{"compound": "Ag-Cu compound Ag₉Cu", "space_group": "No. 47", "method": "GFN1-xTB (tight binding)", "volume [Å³/atom]": 18.5}
{"compound": "lead tin titanium oxide (Pb₃SnTi₂O₉)", "space_group": "No. 123", "system": "under 1.5 GPa", "method": "PBEsol", "volume [Å³/atom]": 12.4}
{"compound": "Fe-Co-Ni compound Fe₄Co₃Ni", "space_group": "No. 47", "method": "GAM", "volume [Å³/atom]": 11.8}
{"compound": "HgCu₂GeS₄", "space_group": "No. 1", "method": "MACE-MPA-0 (machine-learned potential)", "volume [Å³/atom]": 20.8, "experiment": "HgCu2GeS4 (I-42m): volume = 19.84 Å³/atom (diffraction)"}
{"compound": "C₆H₆N₄O₂", "space_group": "No. 2", "system": "under biaxial strain of -2% in the (100) plane", "method": "rVV10", "volume [Å³/atom]": 8.9, "experiment": "unstrained C6H6N4O2 (P-1): volume = 9.31 Å³/atom (153 K, diffraction)"}
{"compound": "W-Pt-Al-Cu compound W₂Pt₂AlCu", "space_group": "No. 11", "system": "under biaxial strain of -3% in the (001) plane", "method": "PET-OMAD-S (machine-learned potential)", "volume [Å³/atom]": 14.1}
{"compound": "Ag₃NO₄", "space_group": "No. 215", "method": "AM05", "volume [Å³/atom]": 13.0}
{"compound": "gallium yttrium nitride (GaY₂N₃)", "space_group": "No. 38", "method": "PET-MAD-S 1.6 (machine-learned potential)", "volume [Å³/atom]": 15.3}
{"compound": "gallium tin bismuth arsenide (Ga₂Sn₄BiAs)", "space_group": "No. 39", "system": "under biaxial strain of +2.4% in the (001) plane", "method": "HSE06", "volume [Å³/atom]": 32.3}
{"compound": "Sc-Co-Rh-Sn compound Sc₂CoRh₃Sn₂", "space_group": "No. 69", "system": "+3% uniaxial strain parallel to [100]", "method": "PBEsol", "volume [Å³/atom]": 15.9}
{"compound": "Ag2Te2O7", "space_group": "Imma", "method": "r2SCAN", "volume [Å³/atom]": 12.8}
{"compound": "Ga₅C₃N", "space_group": "No. 186", "method": "PBEsol", "volume [Å³/atom]": 12.1}
{"compound": "Hf3Zr2VN6", "space_group": "P3m1", "system": "-1% biaxial strain in the (0001) plane", "method": "PBEsol", "volume [Å³/atom]": 10.9}
{"compound": "Gd-Pd-Sn compound GdPdSn₂", "space_group": "No. 129", "method": "PBEsol", "volume [Å³/atom]": 22.6}
{"compound": "Gd3Ga5O12", "space_group": "Ia-3d", "method": "r2SCAN", "volume [Å³/atom]": 11.8, "experiment": "volume = 11.87 Å³/atom (diffraction)"}
{"compound": "AlBiTe", "space_group": "Pnma", "method": "PET-OMat-S (machine-learned potential)", "remark": "doubtful: it relaxed to a cell whose proportions differ from the given one's by over 8%", "volume [Å³/atom]": 33.8}